Simulation summary

SnSb2Te4 (space group R-3m) was studied in rVV10, where its atomic volume equals 34.1 Å^3/atom. Experimentally, it has a volume of 31.94 Å³/atom (diffraction).
Within PET-OMat-S (machine-learned potential), Sb on the Si site in Si4GeC3 (space group P-43m) (1/16 substitution) is found to have a substitution energy of 2.36 eV.
The (11-20) surface of AuAg (space group R-3m) (film thickness 4.4 Å) was studied in PW91 (remark: doubtful), where its mean density of states in a window of roughly ±0.2 eV centred on EF equals 0.293 states/eV per atom.
Within rSCAN, GeSi3O8 (space group P2/m) is found to have a calculated maximum bandgap in the neighbourhood of the Fermi energy of 4.234 eV and a calculated energy gap between occupied and unoccupied states of 4.234 eV.